Calculated properties

formula & space group & system & observed & theory & remark & result \\
\hline
monoclinic sodium cadmium indium sulfide NaCd$_2$InS$_4$ & Cm & using the AgCd$_2$InS$_4$ cell parameters & - & r2SCAN meta-GGA & - & onset of strong absorption (10 per μm) 3.307 eV; reflectance at 589 nm 17.66 %; refractive index at 589 nm 2.431; extinction coefficient at 589 nm 0.196; refractive index at 193 nm 2.315; extinction coefficient at 193 nm 1.368 \\
tetragonal K$_5$AgO$_2$Se & P4/mmm & [001] axis strained uniaxially by -2% & - & DFT-LDA & - & mean electron mass 0.50 m_e \\
hexagonal V-Ru compound VRu$_7$ & P$\bar{6}$m2 & - & - & r2SCAN+rVV10 & - & density of states within about 0.2 eV of the Fermi level 0.968 states/eV per atom \\
cubic magnesium yttrium nitride Mg$_2$Y$_6$N & Fm$\bar{3}$m & - & - & r2SCAN meta-GGA & - & volume 27 Å³/atom \\
trigonal Co-Au-Cu-In compound CoAuCu$_3$In & P3m1 & - & - & PBEsol+DMFT & - & calculated band gap 0.0 eV \\
AgPtCuAl5 & P4mm & - & - & DFT (PBEsol) & - & energy of formation -0.3 eV/atom \\
trigonal Au-Ni compound Au$_7$Ni$_2$ & P$\bar{3}$1m & [1$\bar{1}$00] axis strained uniaxially by -1% & - & r2SCAN meta-GGA & - & volume 16 Å³/atom \\
orthorhombic perovskite SrZrO$_3$ & Pnma & [100] axis strained uniaxially by -1.2% & unstrained SrZrO3 (Pnma): volume 13.79 Å³/atom (diffraction) & CAM-B3LYP & - & volume 14 Å³/atom \\
cubic Cu-Cd compound Cu$_7$Cd & Fm$\bar{3}$m & [001] axis strained uniaxially by +1.5% & - & MS-PBEl & - & density of states within about 0.2 eV of the Fermi level 0.314 states/eV per atom \\
monoclinic Sr$_2$YBiO$_2$Te$_3$ & Cm & - & - & PET-MAD-S 1.6 (machine-learned potential) & - & volume 28 Å³/atom \\
trigonal Co-Ni-Ag compound Co$_2$NiAg$_3$ & P3m1 & ε$_{biax}$ = +1% in the (0001) plane & - & DFT (PBEsol) & - & volume 14 Å³/atom \\
hexagonal rubidium yttrium thallium selenide RbY$_2$TlSe$_4$ & P$\bar{6}$m2 & ε$_{biax}$ = +1% in the (11$\bar{2}$0) plane & - & LAK & - & calculated smallest direct gap 3.135 eV \\
orthorhombic La-Ga compound La$_3$Ga$_4$ & Immm & - & - & MACE-MPA-0 (machine-learned potential) & - & volume 26 Å³/atom \\
rhombohedral In$_5$N$_4$P & R3m & - & - & PET-MAD-S 1.6 (machine-learned potential) & without LO-TO splitting & top optical phonon 579 cm-1 \\
orthorhombic In-Ru-Ga compound InRuGa & Cmcm & - & - & DFT (PBEsol) & - & volume 16 Å³/atom \\
MgPtSn & F-43m & - & - & SCAN+rVV10 & - & energy of formation -0.9 eV/atom \\
Tl2YBiS4 & P2/m & - & - & DFT (PBEsol) & - & transverse speed of sound in a polycrystal 1.981 km/s; elastic Debye temperature 222.6 K \\
hexagonal CsPbSiO$_3$F & P$\bar{6}$m2 & - & - & r2SCAN-L & - & volume 20 Å³/atom \\
monoclinic Sr-Mn-Ni-Ga compound SrMnNiGa$_2$ & C2 & - & - & PET-OMat-S (machine-learned potential) & - & lowest optical phonon at the zone centre (negative if imaginary) 24.72 cm⁻¹ \\
Li3N & P6/mmm & -2.4% biaxial strain in the (0001) plane & - & TASK & - & hole mass (harmonic mean over directions) 1.154 m_e \\
Hf3Ru4Zn & R-3m & +2% biaxial strain in the (0001) plane & - & SevenNet-0 (machine-learned potential) & - & volume 17 Å³/atom \\
monoclinic cesium lithium cadmium selenide CsLiCdSe$_2$ & Cm & - & - & DFT-LDA & - & mean electron mass 0.20 m_e \\
rhombohedral strontium copper fluoride SrCu$_6$F$_8$ & R$\bar{3}$ & - & - & DFT (PBEsol) & - & volume 12 Å³/atom \\
triclinic ZnCd$_4$S$_4$Se & P1 & [010] axis strained uniaxially by -1.5% & - & r2SCAN meta-GGA & - & energy relative to the unstrained cell 1.071 meV/atom; uniaxial stress, positive in tension -0.809 GPa \\